Computed values

Measurements on InAgLi2 (F-43m) find a volume of 17.74 Å³/atom (diffraction). Calculations on InAgLi2 (F-43m) with AM05 yield an average volume per atom of 17.3 A^3/atom.